As measured, bulk CsCl (Pm-3m) has a band gap of 8.4 eV (approximate, exciton absorption not clearly separated, optical absorption). At the PBEsol level, the (110) surface of B1 CsCl (film 7.3 angstroms in thickness) shows a theoretical direct gap Eg,dir of 4.019 eV.
At the HSE06@PBE level, the (11-20) surface of CdPbSeTe (space group R3m) (film 8.7 angstroms in thickness) shows a theoretical direct gap Eg,dir of 2.387 eV.
When bulk ThOSe (P4/nmm) is measured, the band gap is 1.65 eV (single crystal, single-crystal optical absorption). According to HSE06, the (100) surface of ThOSe (space group P4/nmm) (film 10.0 angstroms in thickness) has a theoretical direct gap Eg,dir of 2.317 eV.
According to PBEsol+D3(BJ), the (11-20) surface of α-NaAlO2 (space group R-3m) (5.7 Å film) has a theoretical direct gap Eg,dir of 3.751 eV.